First-principles data

- B20 MnSi: r2SCAN meta-GGA unscreened plasma energy of free electrons 2.86 eV, lowest plasmon 21.51 eV, sunlight absorbed by an opaque piece 50 %, daylight through a 10 nm film 24 %, mean interband ε2 from 800 to 2500 nm 31; vs measured: plasma energy 2.32 eV (from 10 to 300 K, by infrared reflectance and ellipsometry, on a single crystal)
- Cd5SeS4 [R3m]: HSE06 hybrid DFT calculated least direct gap 1.71 eV, calculated band gap with spin-orbit coupling 1.59 eV, calculated least direct gap with spin-orbit coupling 1.59 eV